Computed values

Formula  Space group  System  experiment  Method  Remark  Result
EuGa$_{2}$Se$_{4}$ (europium gallium selenide)  Fddd  -  -  optB88-vdW  -  formation energy from the elements -1.05 eV atom⁻¹
hexagonal MnPtGa  P63/mmc  -  -  OFR2  -  m$_{spin}$(Mn) 3.71 μB
alpha-CoI$_{2}$  P-3m1  using the Hubbard-U-corrected r2SCAN-rVV10 structure  -  PBE0  -  computed band gap 3.42 eV
CaMg2Bi2  P-3m1  -  a = 4.724 Å (trigonal CaAl2Si2-type, 300 K, powder XRD)  rev-vdW-DF2  -  lattice constant a 4.756 angstrom; length of lattice vector c 7.643 angstrom
Ba$_{2}$SmInTe$_{5}$ (barium samarium indium telluride)  Cmc2$_{1}$  -  a = 4.535, b = 20.151, c = 14.086 Å (153 K, diffraction, on the paper's own axes)  r2SCAN0  -  lattice constant a 4.578 angstrom; cell parameter along the b axis 20.507 angstrom; length of lattice vector c 14.332 angstrom
Na$_{2}$CdGe$_{2}$S$_{6}$  Cc  -  -  optB86b-vdW  -  lattice constant a 7.266 angstrom; cell parameter along the b axis 12.680 angstrom; length of lattice vector c 11.600 angstrom; interaxial angle β 98.55 °
CsNbB$_{2}$O$_{6}$  Pmn2$_{1}$  using the r²SCAN-relaxed structure  -  G0W0@PBE  -  computed band gap 5.65 eV
orthorhombic LaScO$_{3}$  -  using the r²SCAN-relaxed structure  band gap 6.0 eV (onset of optical conductivity)  LC-ωPBE  -  computed band gap 11.38 eV
scheelite LiYF$_{4}$  -  -  highest zone-centre phonon 447 cm⁻¹ (Raman)  r2SCAN+D3  without LO-TO splitting  highest Γ-point phonon frequency 486 cm⁻¹
orthorhombic YFeO3  Pnma  -  -  r2SCAN+rVV10  -  cohesive energy (E$_{c}$) 6.44 eV atom⁻¹
Mn$_{3}$Al$_{2}$Si$_{3}$O$_{12}$  Ia-3d  -  -  revPBE+D3  D3 may have made this false  computed min. direct gap 2.64 eV
cubic SnTe  -  -  C44 11.72 GPa (298 K)  B3LYP  -  single-crystal elastic constant C33 96.5 GPa; single-crystal elastic constant C44 18.2 GPa; single-crystal elastic constant C66 18.2 GPa